First-principles data

ordered Ba₀.₅Sr₀.₅Al₂ (#216), Ca-on-Sr substitution (CaSr), 1 in 4 / WC / density of states N(E) averaged over approximately EF ± 0.4 eV: 0.526 states/eV per atom
Sn3Ge3Se4Te2 (Cm) / optB88-vdW (remark: doubtful: the gap is so narrow that the bands may be crossed or inverted) / calculated band-gap energy: 0.14 eV
Mn2Fe4GeGa (Amm2) / DFT-PBEsol / mean Fe–neighbor distance (12 nearest neighbors): 2.516 Å
OsAlO₄ (#14) / DFT-HSE06 / net magnetization: 0.17 μ_B/atom
BaY₃Ru (#51) / PET-MAD-S 1.6 (machine-learned potential) / min. optical phonon freq. at Γ (imag. as negative): 39.29 cm^-1
rocksalt TiN, Ga-on-Ti substitution (GaTi), 1 in 16 / DFT-PBEsol / density of states N(E) averaged over approximately EF ± 0.4 eV: 0.371 states/eV per atom
Ba5Ga2Bi5 (C2/m), (110) surface, 13.4 Å film / DFT (LDA) / calculated band-gap energy: 0.00 eV
Zr2TaS6, neutral Ta-on-Zr antisite in a sheet, 27-atom cell, from the pure elements / PET-MAD-S 1.6 (machine-learned potential) / ΔEf: 2.13 eV
Ga3AlP2As2 (Pm) / DFT-r2SCAN / a-axis length: 5.553 Å / b-axis length: 3.935 Å / lattice parameter c: 7.874 Å / β angle of the conventional unit cell: 90.02 degrees
ScIn₃AlN₅ (100) (#44), 6.9 Å film / DFT (LDA) / calculated lowest direct bandgap: 0.908 eV
Mg2CdHgTeSe3 (P1) / PET-OMAD-S (machine-learned potential) / Voigt–Reuss–Hill shear modulus: 12.29 GPa / polycrystalline Young's modulus (Hill): 33.76 GPa / largest normal-mode wavenumber at the simulation cell's Brillouin-zone center: 278.9 cm^-1 / formation energy referenced to the I4̄ phases of Mg₂CdHgTe₄ and Mg₂CdHgSe₄: 6.482 meV per atom / Voigt-Reuss-Hill Poisson ratio ν_VRH: 0.373 / isotropic aggregate VP: 3.410 km s⁻¹
alpha-RuP4 (P21/c), (010) surface, 4.7 Å film / DFT-PBEsol / electron affinity (EA): 5.00 eV
ScNiAl (101̄0) (#189), 17.7 Å film / OFR2 / density of states N(E) averaged over approximately EF ± 0.2 eV: 0.816 states/eV per atom
Cr₂ZrS₄ (#12) / PBEsol+DMFT / largest local d moment surviving at long times in the paramagnet: 3.097 μB / largest equal-time local magnetic moment of any d shell: 3.360 μB
Mg₅Pt₃ (#2), neutral vacancy on the Mg sublattice (VMg) (site 3 of 3), 32-atom cell, Pt-rich / DFT-r2SCAN (remark: doubtful: it includes the strain energy of another functional's geometry) / ΔEf: 0.88 eV
Zn₂VO₄ (#74), Au-on-Zn substitution (Au_Zn) (4-fold site), 1 in 8 / DFT-HSE06 / calculated widest gap in the density of states around EF: 1.257 eV / calculated energy gap between occupied and unoccupied states: 0.753 eV / total magnetic moment per cell: 3 μB / maximum spin magnetic moment on a single atom: 0.835 μB
CaMgZn₂Al₂ (#164), neutral vacancy on the Zn sublattice (VZn), 36-atom cell / DFT-PBEsol / density of states N(E) averaged over approximately EF ± 0.4 eV: 0.408 states/eV per atom
antifluorite Li₂S (#225) / PBEsol+D3(BJ) / atomic volume: 14.6 A^3/atom; vs observed: volume 15.62 Å³/atom (diffraction)
Hf2Ti4NbN7 (I4mm) / DFT-HSE06 / density of states N(E) averaged over approximately EF ± 0.4 eV: 0.312 states/eV per atom
PtNi₅ (101̄0) (#164), 6.6 Å film / DFT-PBEsol / E_vac − EF: 5.08 eV
Cs5HF4 (I4/m), (110) surface, 20.1 Å film / optPBE-vdW / electron affinity (EA): 1.45 eV
Y₃Sc₂InN₆ (#10), neutral antisite Sc on the Y sublattice (ScY) (site 2 of 2), 24-atom cell / DFT-HSE06 / calculated widest gap in the density of states around EF: 1.477 eV / calculated energy gap between occupied and unoccupied states: 1.477 eV
InAl5As6 (R3), neutral As vacancy (site 1 of 4), 24-atom cell, from the pure elements / MS1 (remark: doubtful: it includes the strain energy of another functional's geometry) / ΔEf: 4.73 eV
RhNi₄Cu₄ (#139) / DFT-r2SCAN / net magnetization: 0.34 μ_B/atom